First-principles data

HSE gives rhombohedral scandium indium aluminum nitride (ScIn3AlN5) (R3m) (+3% uniaxial deformation along [1-100]) a mean transverse strain of -0.892 %.
HSE predicts that SrAuSb (P-6m2) has a volume of 28.4 Å³ per atom. Measurements on SrAuSb (P63/mmc) find a volume of 27.40 Å³/atom (diffraction).
vdW-DF-cx gives BaCa2Zn (P4/mmm) a volume of 35.4 Å³ per atom.
GGA-PBEsol gives BeTe (P42/mnm) (remark: without LO-TO splitting) a highest zone-center phonon of 512 cm⁻¹. In the lab, BeTe (F-43m) shows a highest zone-centre phonon of 461 cm⁻¹ (film, Raman scattering).
HSE gives tetragonal Nb-Ni compound Nb3Ni2 (I4/mmm) (remark: without LO-TO splitting) a highest zone-center phonon of 238 cm⁻¹.
PET-MAD-S 1.6 (machine-learned potential) gives trigonal PbCd2SSe2 (P-3m1) a volume of 24.0 Å³ per atom.
BEEF-vdW predicts that monoclinic hafnium aluminum carbide (Hf2AlC) (C2/m) has a volume of 16.6 Å³ per atom.
PET-OMat-S (machine-learned potential) gives orthorhombic Cu2GeSeTe2 (Cmc21) a volume of 25.8 Å³ per atom.
r2SCAN+D3(BJ) gives tetragonal K2NaTiOF5 (I4mm) a formation energy of -3.34 eV per atom.
r²SCAN predicts that triclinic manganese mercury telluride (Mn3HgTe4) (P1) has a formation energy of -0.50 eV per atom.
DD-RSH-CAM gives tetragonal calcium lead nitride (CaPbN2) (I-42d) a computed smallest direct gap of 1.479 eV.
PET-MAD-S 1.6 (machine-learned potential) gives orthorhombic TaSi3CGe3 (Pmm2) (remark: without LO-TO splitting) a highest zone-center phonon of 632 cm⁻¹.
GGA-PBEsol predicts that monoclinic potassium silver zinc sulfide (KAgZnS2) (P2/c) (remark: doubtful: it relaxed to a cell whose proportions differ from the given one's by over 8%) has a volume of 23.5 Å³ per atom.
HSE06+D3 predicts that rhombohedral Cu2TeBr6 (R-3) (+2.4% uniaxial deformation along [1-100]) (remark: without LO-TO splitting) has a highest zone-center phonon of 193 cm⁻¹.
GGA-PBEsol gives rhombohedral sodium barium tin chloride (Na2BaSnCl6) (R3) (remark: doubtful) a hole mass (harmonic mean over directions) of 7.855 m_e.
GGA-PBEsol gives InTi2C (R3m) a lowest optical phonon at the zone centre (negative if imaginary) of 93.59 cm⁻¹.